{"formula": "monoclinic Fr3YLu2S6 (francium yttrium lutetium sulfide)", "sg": "#12", "xc": "PBEsol", "theoretical band gap [eV]": 1.8}
{"formula": "Nb2TiTa2C5", "sg": "R3m", "case": "at 4 GPa", "xc": "r2SCAN", "lattice constant a [Å]": 3.136, "lattice constant c [Å]": 38.31, "density [g/cm³]": 10.01, "mean distance to the nearest neighbour [Å]": 2.207, "shortest distance from C to its first shell of neighbours [Å]": 2.178, "longest distance from C to its first shell of neighbours [Å]": 2.240}
{"formula": "Hf3TiC2S2", "sg": "P3m1", "xc": "PET-MAD-S 1.6 (machine-learned potential)", "volume [Å³ per atom]": 14}
{"formula": "rhombohedral Sc-Rh-Pd-Ga compound Sc4RhPd2Ga", "sg": "#166", "xc": "PBEsol", "density of states within about 0.2 eV of the Fermi level [states/eV per atom]": 0.572}
{"formula": "trigonal Ba-Eu-Ir-Zn compound BaEuIrZn6", "sg": "#156", "xc": "r²SCAN+SOC", "net moment [μB per atom]": 0.8}
{"formula": "Pb3Mg2Se2Te3", "sg": "Immm", "xc": "MACE-MPA-0 (machine-learned potential)", "remark": "without LO-TO splitting", "top optical phonon [cm⁻¹]": 218}
{"formula": "MnFeCo3Pt3", "sg": "P4mm", "xc": "PBEsol", "net moment [μB per atom]": 1.4}
{"formula": "FeB", "sg": "Pnma", "xc": "r2SCAN", "remark": "doubtful", "volume [Å³ per atom]": 8, "experiment": "volume = 8.23 Å³/atom (300 K, diffraction)"}
{"formula": "Sr3Al3Si2SbO14", "sg": "P321", "xc": "TASK", "remark": "doubtful", "hole mass (harmonic mean over directions) [m_e]": 5.191}
{"formula": "monoclinic Pb6SSeTe4", "sg": "#8", "case": "-1% (100) biaxial strain", "xc": "GFN1-xTB (tight binding)", "energy relative to the unstrained cell [meV/atom]": 3.819, "mean in-plane stress, positive in tension [GPa]": -2.268}
{"formula": "trigonal ordered In0.5Sc0.5N", "sg": "#156", "xc": "N12", "mean electron mass [electron masses]": 0.15}
{"formula": "cubic Ag-Cu compound Ag7Cu", "sg": "#225", "xc": "LDA", "density of states within about 0.2 eV of the Fermi level [states/eV per atom]": 0.275, "shear modulus (Hill average) [GPa]": 46.86, "Young's modulus (Hill average) [GPa]": 126.8, "elastic constant C11 [GPa]": 173.7, "elastic constant C12 [GPa]": 129.2, "elastic constant C44 [GPa]": 76.78}
{"formula": "tetragonal KGaSiS4", "sg": "#82", "case": "I-4-ordered, unlike-pair fraction 33%", "xc": "HSE12s", "theoretical band gap [eV]": 3.8}
{"formula": "cubic Cu3HgTe4 (copper mercury telluride)", "sg": "#215", "xc": "r2SCAN", "volume [Å³ per atom]": 24}
{"formula": "cubic Ti-Tc-Pt-Al compound TiTcPtAl", "sg": "#216", "xc": "r2SCAN", "volume [Å³ per atom]": 14}
{"formula": "rhombohedral CaCdPH", "sg": "#166", "xc": "AM05", "theoretical band gap [eV]": 0.8}
{"formula": "rhombohedral Mg4Hg3S6Se", "sg": "#160", "xc": "vdW-DF3-opt1", "energy of formation [eV per atom]": -0.9}
{"formula": "trigonal La2GeBr2", "sg": "#164", "xc": "MVS", "hole mass (harmonic mean over directions) [m_e]": 1.034}
{"formula": "monoclinic TiZr2S5Se", "sg": "#8", "case": "-2.25% (001) biaxial strain, out-of-plane dimension fixed", "xc": "HSE06+D3(BJ)", "onset of strong absorption (10 per μm) [eV]": 1.863, "reflectance at 589 nm [%]": 40.04, "refractive index at 589 nm": 4.173, "extinction coefficient at 589 nm": 1.037, "refractive index at 193 nm": 2.332, "extinction coefficient at 193 nm": 1.812}
{"formula": "FeGe2F6", "sg": "P-1", "case": "-1% biaxial strain in the (001) plane", "xc": "r²SCAN+rVV10", "lattice constant a [Å]": 4.967, "lattice constant b [Å]": 4.993, "lattice constant c [Å]": 5.809, "density [g/cm³]": 3.947, "mean distance to the nearest neighbour [Å]": 1.887, "shortest distance from Fe to its first shell of neighbours [Å]": 2.025}
{"formula": "Ti2CSn MAX phase", "xc": "r²SCAN+SOC", "density of states within about 0.2 eV of the Fermi level [states/eV per atom]": 0.443}
{"formula": "tetragonal InZrN2 (indium zirconium nitride)", "sg": "#123", "xc": "MS-B86bl", "density of states within about 0.4 eV of the Fermi level [states/eV per atom]": 0.283}
{"formula": "tetragonal BaMgPH", "sg": "#129", "xc": "PBEsol", "theoretical smallest direct gap [eV]": 1.582}
{"formula": "tetragonal Hf-Ag-In compound Hf5AgIn4", "sg": "#123", "xc": "PBEsol", "volume [Å³ per atom]": 20}
{"formula": "CuSn2O3", "sg": "P4mm", "xc": "rev-vdW-DF2", "volume [Å³ per atom]": 16}
{"formula": "tetragonal Zr2Ir3CuSi4 (zirconium iridium copper silicide)", "sg": "#115", "xc": "OFR2", "volume [Å³ per atom]": 15}
{"formula": "orthorhombic Co-Ni-Cu compound Co3NiCu2", "sg": "#38", "xc": "AM05", "remark": "doubtful: it includes the strain energy of another functional's geometry", "energy of formation [eV per atom]": 0.1}
{"formula": "tetragonal Ir-Ni compound Ir8Ni", "sg": "#139", "case": "+1.5% [100] uniaxial strain, lateral dimensions fixed", "xc": "r2SCAN", "density of states within about 0.2 eV of the Fermi level [states/eV per atom]": 1.070, "energy relative to the unstrained cell [meV/atom]": 5.991, "uniaxial stress, positive in tension [GPa]": 8.884}
{"formula": "monoclinic TaNb3Co2Si4 (tantalum niobium cobalt silicide)", "sg": "#8", "xc": "PET-OMat-S (machine-learned potential)", "energy of formation [eV per atom]": -0.7}
{"formula": "cubic perovskite KTaO3", "case": "-1% (110) biaxial strain", "xc": "MACE-MPA-0 (machine-learned potential)", "volume [Å³ per atom]": 13, "experiment": "unstrained KTaO3 (Pm-3m): volume = 12.69 Å³/atom (298 K, diffraction)"}
{"formula": "Co8Fe4AlSi3", "sg": "Pm-3m", "case": "+3% biaxial strain in the (001) plane", "xc": "PBEsol", "density [g/cm³]": 7.561, "mean distance to the nearest neighbour [Å]": 2.415, "shortest distance from Fe to its first shell of neighbours [Å]": 2.396, "longest distance from Fe to its first shell of neighbours [Å]": 2.454, "strain normal to the (001) plane [%]": -3.222}
{"formula": "rhombohedral Rh-Tl compound Rh3Tl4", "sg": "#166", "xc": "LDA", "density of states within about 0.2 eV of the Fermi level [states/eV per atom]": 0.681}